compound, symmetry, system, method, remark, result, lab value
intermetallic FeCoPdNi, "Pmmm, #47", -, vdW-DF-cx, -, density of states within about 0.2 eV of the Fermi level 0.775 states/eV per atom; mean Fermi velocity 3.466 10⁵ m/s; spin polarisation near the Fermi level -60.43 %; largest spin moment on one atom 2.818 μB, -
niobium tungsten sulfide NbWS4, "P-6m2, #187", -, PBEsol, -, density of states within about 0.2 eV of the Fermi level 0.420 states/eV per atom, -
intermetallic W2Mo5, "C2/m, #12", [001] axis strained uniaxially by -0.5%, optB88-vdW, -, density of states within about 0.2 eV of the Fermi level 0.579 states/eV per atom, -
intermetallic AuAgGa2, "Fm-3m, #225", under 12 GPa pressure, r²SCAN+D3(BJ), -, density of states within about 0.2 eV of the Fermi level 0.352 states/eV per atom; mean Fermi velocity 10.98 10⁵ m/s, -
iridium platinum germanide IrPt3Ge4, "Pm, #6", -, PBE+SOC, -, density of states within about 0.2 eV of the Fermi level 0.295 states/eV per atom, -
Pt4GeSi, "C2/m, #12", under 6 GPa pressure, PBEsol, -, density of states within about 0.2 eV of the Fermi level 0.245 states/eV per atom, -
intermetallic TiCo, "Pm-3m, #221", under 8 GPa pressure, r²SCAN, doubtful, density of states within about 0.2 eV of the Fermi level 0.629 states/eV per atom; spin polarisation near the Fermi level 66.74 %; largest spin moment on one atom 1.287 μB, -
scandium ruthenium iron oxide Sc2RuFeO6, "C2/m, #12", -, PBEsol, -, density of states within about 0.2 eV of the Fermi level 0.618 states/eV per atom; spin polarisation near the Fermi level -36.02 %; largest spin moment on one atom 2.049 μB, -
MnCdSeTe, P3m1, -, LDA, -, density of states within about 0.2 eV of the Fermi level 0.474 states/eV per atom; mean Fermi velocity 3.015 10⁵ m/s; spin polarisation near the Fermi level -15.72 %; largest spin moment on one atom 4.082 μB, -
PtCoSi, F-43m, -, WC, -, density of states within about 0.2 eV of the Fermi level 0.487 states/eV per atom; mean Fermi velocity 5.940 10⁵ m/s, -
intermetallic In5Sn, "C2/m, #12", -0.75% biaxial strain parallel to (010), PBEsol, -, "density of states within about 0.2 eV of the Fermi level 0.461 states/eV per atom; energy relative to the unstrained cell 0.571 meV/atom; mean in-plane stress, positive in tension -0.394 GPa", -
Na3In, I4/mmm, -, PBE, -, density of states within about 0.2 eV of the Fermi level 0.563 states/eV per atom; mean Fermi velocity 5.733 10⁵ m/s, -
InGaPSb, "P3m1, #156", -0.8% biaxial strain parallel to (0001), WC, -, density of states within about 0.2 eV of the Fermi level 0.186 states/eV per atom; mean Fermi velocity 3.508 10⁵ m/s, -
intermetallic AuIn, "P4/mmm, #123", -, r²SCAN, -, density of states within about 0.2 eV of the Fermi level 0.398 states/eV per atom, -
NbSSe, -, nanosheet, PBE, -, density of states within about 0.2 eV of the Fermi level 0.895 states/eV per atom, -
tantalum vanadium selenide TaVSe5, "I4mm, #107", -, RPBE, -, density of states within about 0.2 eV of the Fermi level 0.654 states/eV per atom, -
lithium lead titanium hydride LiPbTiH6, "F-43m, #216", -, PBE, -, density of states within about 0.2 eV of the Fermi level 0.417 states/eV per atom; largest spin moment on one atom 0.236 μB, -
HfMoCN, P3m1, +3% biaxial strain in the (0001) plane, PBE, -, density of states within about 0.2 eV of the Fermi level 0.494 states/eV per atom; mean Fermi velocity 3.796 10⁵ m/s, -
TaC, P63/mmc, -, PBE, -, density of states within about 0.2 eV of the Fermi level 0.413 states/eV per atom; mean Fermi velocity 6.444 10⁵ m/s, -
intermetallic PtCu2Al, "C2/m, #12", [100] axis strained uniaxially by +1%, PBE, -, "density of states within about 0.2 eV of the Fermi level 0.303 states/eV per atom; mean Fermi velocity 8.311 10⁵ m/s; energy relative to the unstrained cell 0.392 meV/atom; uniaxial stress, positive in tension 1.060 GPa", -
potassium lanthanum tin selenide KLaSn2Se6, "P4/mmm, #123", using the KLaSn2S6 cell parameters, r²SCAN, doubtful, density of states within about 0.2 eV of the Fermi level 0.164 states/eV per atom, -
GeTa2C2Sn, "P3m1, #156", -, LAK, -, density of states within about 0.2 eV of the Fermi level 0.467 states/eV per atom, -
α-Ti, P63/mmc, -, PBEsol, -, "density of states within about 0.2 eV of the Fermi level 1.072 states/eV per atom; mean Fermi velocity 2.737 10⁵ m/s; Drude plasma energy (mean over directions) 3.921 eV; Drude plasma energy (in the basal plane) 3.890 eV; Drude plasma energy (along c) 3.983 eV; resistivity times mean free path, ρλ (mean over directions) 11.44 10⁻¹⁶ Ω m²", plasma energy = 2.52 eV (Drude fit by eye to infrared optical constants)
intermetallic Ni3Al4, "C2/m, #12", [001] axis strained uniaxially by -1%, LDA, -, density of states within about 0.2 eV of the Fermi level 0.482 states/eV per atom, -